Computed values

Al1 Ga1 La2 O6 in R-3, at 10 GPa by PBE → volume 11 Å^3/atom
As1 In2 P1 in F-43m by GFN1-xTB (tight binding) → volume 27 Å^3/atom
indium(II) telluride-II, at 1 GPa by LAK → volume 32 Å^3/atom; vs measured: InTe (Fm-3m) at ambient pressure: volume 29.22 Å³/atom (diffraction)
Cu1 F4 Sc1 in R-3m by SevenNet-0 (machine-learned potential) → volume 13 Å^3/atom
Al2 Mn6 Pt1 in P-62m by PET-OMat-S (machine-learned potential) → volume 13 Å^3/atom
Mg5ZnO6 in P31m, at 20 GPa by optB88-vdW → volume 10 Å^3/atom
TaAs in P-6m2 by MS2 → volume 17 Å^3/atom
Ir1 Ni1 Ru2 Si8 in P2/m by PET-OMat-S (machine-learned potential) → volume 15 Å^3/atom
Ga1 In1 Sb2 in P3m1 by PBEsol+D3(BJ) → volume 31 Å^3/atom
B7 N8 Sc1 in Cm, uniaxial strain ε = +2% along [010] by GFN1-xTB (tight binding) → volume 9 Å^3/atom
δ-niobium(III) nitride, at 12 GPa by r²SCAN → volume 10 Å^3/atom; vs measured: NbN (Fm-3m) at ambient pressure: volume 10.47 Å³/atom (diffraction)
Al1 Bi1 O3 in R3m by SevenNet-l3i5 (machine-learned potential) → volume 11 Å^3/atom
Ba2 O6 Ti1 Zr1 in P4/mmm by PBE → volume 14 Å^3/atom
N1 Ti1 W1 in Cm, (001) in-plane biaxial strain of -1.5% by PBEsol → volume 12 Å^3/atom
Ga4 Se3 Te1 in P2/m, (001) in-plane biaxial strain of +4.5% by PBE+D3(BJ) → volume 27 Å^3/atom
tellurium (Te) in Pm-3m by r2SCAN+D3(BJ) → volume 32 Å^3/atom; vs measured: Te (P3121): volume 33.94 Å³/atom (diffraction)
matlockite (PbFCl), (001) in-plane biaxial strain of +3% by SevenNet-l3i5 (machine-learned potential) → volume 22 Å^3/atom; vs measured: unstrained PbFCl (P4/nmm): volume 20.31 Å³/atom (diffraction)
Hf1 O4 Sn1 in P-421m by PBE+U → volume 13 Å^3/atom
Nb1 O6 Sr2 Ti1 in P4/mmm by PBEsol → volume 12 Å^3/atom
Ti2N2O in Cmc21 by SevenNet-0 (machine-learned potential) → volume 16 Å^3/atom
C6 Si5 Sn1 in P3m1, at 4.5 GPa by PBEsol → volume 11 Å^3/atom
3R-calcium disilicide by r²SCAN → volume 22 Å^3/atom; vs measured: CaSi2 (P-3m1): volume 22.25 Å³/atom (diffraction)
Ag1 Ni1 in P4/mmm, uniaxial strain ε = +1.2% along [001] by CHGNet 0.3.0 (machine-learned potential) → volume 14 Å^3/atom
Eu1 Pb1 S2 in R-3m, (0001) in-plane biaxial strain of -4.5% by PBE → volume 25 Å^3/atom